crystal & symmetry & case & theory & remark & result & lab value \\
\hline
barium magnesium fluoride BaMgF4 & Cmcm & - & SCAN0 & - & calculated Eg 10.46 eV & BaMgF4 (Cmc21): optical gap 9.5 eV (absorption onset from transmission and excitation spectra) \\
C6H2B2Cl2Se4 & P-1 & -2% biaxial strain parallel to (001) & r2SCAN+D3(BJ) & - & cell volume per atom 18.8 Å³/atom & - \\
FeLuNS & P4/mmm & - & DFT (PBEsol) & not the ground state & lowest ω_opt(Γ) (< 0 if imaginary) -204.7 cm^-1 & - \\
Ir3Co & Imm2 & spins up-up-down & r2SCAN meta-GGA & - & density of states N(E) averaged over approximately EF ± 0.4 eV 0.956 states/eV per atom; spin polarisation of the electronic states near the Fermi level -7.86 %; highest spin magnetic moment among all atomic sites 2.187 μ_B & - \\
MnIrCoGe & F-43m & - & PBEsol+SOC & - & net spin moment 1.24 μ_B/atom & - \\
CTe2 & Pbcn & at 0.5 GPa & r2SCAN+D3(BJ) & - & cell volume per atom 32.8 Å³/atom & - \\
potassium silver chloride KAgCl3 & R-3c & -1.6% biaxial strain parallel to (0001) & r2SCAN meta-GGA & - & strain along the (0001) plane normal 2.099 % & - \\
MgCuZn2Se4 & I-42m & - & DFT (PBEsol) & - & enthalpy of formation -0.60 eV/atom & - \\
titanium vanadium chromium nitride TiV2CrN4 & Imma & ordering with Imma symmetry, 46% of pairs unlike & PBEsol+DMFT & - & calculated Eg 0.00 eV & - \\
indium telluride In2Te3 & Cmc2_1 & -0.5% biaxial strain parallel to (001) & HSE12 & - & calculated lowest direct band-gap energy E_dir 1.194 eV & unstrained In2Te3 (F-43m): smallest direct gap 1.14 eV (298 K) \\
barium lanthanum cadmium sulfide BaLa2CdS5 & I4/mcm & - & vdW-DF-C09 & doubtful: it includes the strain energy of another functional's geometry & enthalpy of formation -2.08 eV/atom & - \\
SiGe & Pmma & - & GFN1-xTB (tight binding) & - & shear modulus (VRH average) 38.82 GPa; Hill-averaged Young's modulus 99.75 GPa; νH 0.285; hardness (Vickers, empirical estimate) 5.862 GPa; polycrystalline longitudinal sound velocity 5.970 km s⁻¹; transverse sound velocity vt of the polycrystalline aggregate 3.275 km s⁻¹ & - \\
calcium nickel oxide CaNiO2 & P4/mmm & pressurized to 12 GPa & HSE06 hybrid DFT & - & highest spin magnetic moment among all atomic sites 0.000 μ_B & - \\
lithium tantalum bismuth oxide Li6TaBiO8 & Fmm2 & under uniaxial strain of -2% in the [010] direction & evGW0@r2SCAN & - & calculated lowest direct band-gap energy E_dir 4.932 eV & - \\
barium hafnium sulfide BaHfS3 & R-3 & - & MACE-MPA-0 (machine-learned potential) & - & C44 15.92 GPa; νH 0.327; polycrystalline longitudinal sound velocity 3.844 km s⁻¹; transverse sound velocity vt of the polycrystalline aggregate 1.950 km s⁻¹; ΘD (elastic) 216.0 K & - \\
Cr-Ga compound Cr3Ga & Pm-3n & - & DFT (PBEsol) & - & cell volume per atom 11.7 Å³/atom & volume 12.58 Å³/atom (diffraction) \\